| formula | space group | case | expt. | functional | remark | result |
|---|---|---|---|---|---|---|
| NbCo2Zn | Fm-3m | +1.2% biaxial strain in the (001) plane | - | r²SCAN | - | average DOS within approximately ±0.2 eV of the Fermi level 0.489 states/eV per atom; ⟨v$_F$⟩ 2.890 10⁵ m/s; spin polarization near E$_F$ 62.97 %; maximum local spin moment 0.804 μ_B; E$_{strain}$ 2.573 meV/atom; ⟨σ$_∥$⟩ (tension positive) 2.765 GPa |
| B2 PdAl | - | +2.4% biaxial strain in the (001) plane, other dimensions held | - | LDA | - | computed band-gap energy 0.00 eV |
| tetragonal Au1 In2 Sb1 Te2 | I$\bar{4}$m2, #119 | - | - | GGA-PBEsol | - | elastic tensor component C$_{44}$ 22.40 GPa; Poisson's ratio (Hill) 0.345; longitudinal sound speed in the polycrystalline material 3.215 km s⁻¹; transverse sound velocity v$_t$ of the polycrystalline aggregate 1.562 km s⁻¹; θ$_D$ from the mean sound velocity 162.4 K |
| BaCaPd | P21/m | - | - | HISS | - | θ$_D$ from the mean sound velocity 149.7 K |
| body-centered cubic Nb | - | -1% biaxial strain in the (001) plane | unstrained Nb (Im-3m): volume = 18.56 Å³/atom (diffraction) | GGA-PBEsol | - | mean atomic volume 17.3 Å^3/atom |
| ZrTi3S8 | R-3m | - | - | HSE | - | computed band-gap energy 0.42 eV |
| rhombohedral Gd1 K1 Te2 | R$\bar{3}$m, #166 | +0.8% uniaxial strain along [0001] | - | GGA-PBEsol | - | average transverse strain -0.207 % |
| tetragonal Ba3 O4 Pt1 | I4/mmm, #139 | -0.5% biaxial strain in the (001) plane | - | r²SCAN | without LO-TO splitting | top zone-centre optical mode 638 cm^-1 |
| tetragonal Ca1 P1 Pt1 | I4$_1$md, #109 | - | - | GGA-PBEsol | - | average DOS within approximately ±0.2 eV of the Fermi level 0.332 states/eV per atom; G$_H$ 43.36 GPa; Young's modulus E in the Hill approximation 114.9 GPa; elastic tensor component C$_{11}$ 151.6 GPa; elastic tensor component C$_{12}$ 60.75 GPa; elastic tensor component C$_{13}$ 94.70 GPa |
| KCsAl2Si2 | P4mm | - | - | PBEsol+D3 | - | average DOS within approximately ±0.2 eV of the Fermi level 0.120 states/eV per atom |
| tetragonal Mg2 Sc1 Y3 | P4/mmm, #123 | +3% uniaxial strain along [100], other dimensions held | - | PET-OMAD-S (machine-learned potential) | - | E$_{strain}$ 4.169 meV/atom; uniaxial normal stress (compression negative) 1.590 GPa |
| tetragonal Rh2 Ru4 Ta1 Ti1 | P4/mmm, #123 | - | - | LAK | doubtful: it includes the strain energy of another functional's geometry | formation energy per atom -0.32 eV atom⁻¹ |
| hexagonal Rh | P6$_3$/mmc, #194 | -1% biaxial strain in the (0001) plane | - | GFN1-xTB (tight binding) | - | E$_{strain}$ 2.017 meV/atom; ⟨σ$_∥$⟩ (tension positive) -3.300 GPa |
| orthorhombic Cu1 Sn5 | Cmmm, #65 | - | - | r²SCAN | - | lowest zone-center optical phonon frequency (negative if imaginary) -60.70 cm^-1 |
| trigonal BaSi$_2$ | P$\bar{3}$m1, #164 | - | BaSi2 (orthorhombic, Pnma): highest zone-centre phonon = 486 cm⁻¹ (film, Raman microscopy) | PET-MAD-S 1.6 (machine-learned potential) | without LO-TO splitting | top zone-centre optical mode 413 cm^-1 |
| rhombohedral Cl1 Na1 Pb1 Se1 | R3m, #160 | - | - | PET-OMat-S (machine-learned potential) | - | lowest zone-center optical phonon frequency (negative if imaginary) 68.70 cm^-1; mean phonon thermal conductivity κ$_{ph}$ at a temperature of 300 K 0.824 W/(m·K); phonon thermal conductivity perpendicular to the c-axis at 300 K 0.940 W/(m·K); κ$_L$ along the c axis at 300 K 0.592 W/(m·K); mean phonon thermal conductivity κ$_{ph}$ at 300 K, excluding phonon-isotope scattering 0.825 W/(m·K) |
| monoclinic Cl2 F1 La1 | C2/c, #15 | on the lattice of TbFCl2 | - | GGA-PBEsol | - | computed band-gap energy 4.58 eV |
| cubic Al1 Co2 Ta1 | Fm$\bar{3}$m, #225 | -2.25% biaxial strain in the (001) plane | - | r²SCAN | - | mean atomic volume 12.7 Å^3/atom |
| tetragonal ordered AlAs$_{0.8}$Sb$_{0.2}$ | I$\bar{4}$, #82 | - | - | DD-RSH-CAM | - | computed smallest valence-to-conduction band gap at the same k-point 2.392 eV |
| Cu3Sn4 | C2/m | - | - | SevenNet-l3i5 (machine-learned potential) | - | G$_H$ 17.08 GPa; Young's modulus E in the Hill approximation 47.28 GPa; Poisson's ratio (Hill) 0.384; longitudinal sound speed in the polycrystalline material 3.460 km s⁻¹; transverse sound velocity v$_t$ of the polycrystalline aggregate 1.502 km s⁻¹; θ$_D$ from the mean sound velocity 183.5 K |
| trigonal Ga3 Ge2 O14 Sb1 Sr3 | P321, #150 | - | - | MACE-MPA-0 (machine-learned potential) | - | lowest zone-center optical phonon frequency (negative if imaginary) 46.96 cm^-1 |
| trigonal Cd3 La2 Y1 | P$\bar{3}$m1, #164 | - | - | GGA-PBEsol | - | formation energy per atom -0.32 eV atom⁻¹ |
| trigonal Pt2 S3 Se3 Ti1 | P3m1, #156 | -4.5% biaxial strain in the (0001) plane | - | r²SCAN+D3(BJ) | - | average DOS within approximately ±0.2 eV of the Fermi level 0.085 states/eV per atom; E$_{strain}$ 47.90 meV/atom; ⟨σ$_∥$⟩ (tension positive) -8.403 GPa |
| Mg2AsP3 | C2 | - | - | OFR2 | - | mean atomic volume 21.7 Å^3/atom |
| cubic Ag1 Ca1 In1 Zn1 | F$\bar{4}$3m, #216 | on the lattice of CaAuAgIn | - | MS1 | - | average DOS within approximately ±0.2 eV of the Fermi level 0.317 states/eV per atom; ⟨v$_F$⟩ 9.441 10⁵ m/s |
| tetragonal Co2 Ru1 Si2 | I4/mmm, #139 | - | - | LDA | doubtful: it includes the strain energy of another functional's geometry | formation energy per atom -0.20 eV atom⁻¹ |
| Zr4TeS3 | Pmm2 | - | - | GGA-PBEsol | - | mean atomic volume 18.7 Å^3/atom |
| tetragonal B1 C2 In2 | I4/mmm, #139 | - | - | r²SCAN | - | lowest zone-center optical phonon frequency (negative if imaginary) 89.22 cm^-1 |
| Ba2LuO3Br | P4/nmm | - | - | r²SCAN | - | static relative permittivity 23.6 |
| monoclinic Ag1 Cu1 Hg1 Se2 Sn1 Te2 | C2, #5 | +1.6% biaxial strain in the (010) plane | - | GGA-PBEsol | - | mean atomic volume 28.6 Å^3/atom |
| Ag3TaTe4 | P-43m | - | - | GGA-PBEsol | - | formation energy per atom -0.16 eV atom⁻¹ |
| tetragonal Al3 Ba1 Cu1 | I4mm, #107 | - | - | optPBE-vdW | - | mean atomic volume 22.4 Å^3/atom |